According to r2SCAN, the (001) surface of TiB [Pnma] (6.8 Å film) (remark: doubtful: it includes the strain energy of another functional's geometry) has a surface energy of 3.29 J/m2.
At the LDA level, silver incorporated on the cadmium sublattice in chalcopyrite CdSiAs$_2$ (1 in 8) (remark: doubtful: it includes the strain energy of another functional's geometry) shows a substitution energy of 1.02 eV.
At the PBE level, Y$_2$Sc$_4$In$_2$CN$_7$ [I$\bar{4}$2m, no. 121] (middle pair) shows a shortest distance between the two C atoms of 4.438 Å.
According to PBEsol, Sc$_2$InN$_3$ [P2$_1$/m, no. 11] has a calculated band gap of 1.20 eV.
Measurements on MgSiO3 (R-3) find a volume of 8.75 Å³/atom (diffraction). At the LDA level, akimotoite (MgSiO$_3$) shows a volume of 8.6 Å³/atom.
According to r2SCAN, Zr$_2$AlN [P6$_3$/mmc, no. 194] has a density of states within about 0.4 eV of the Fermi level of 0.368 states/eV per atom.
At the PBEsol level, the (0 1 0) surface plane of NbVO$_5$ [Cm, no. 8] (5.5 Å film) shows an electron affinity of 4.79 eV.
According to PBE, a neutral vanadium-site vacancy in ZrVSi [P4/nmm, no. 129] (24-atom cell) has a density of states within about 0.4 eV of the Fermi level of 0.692 states/eV per atom.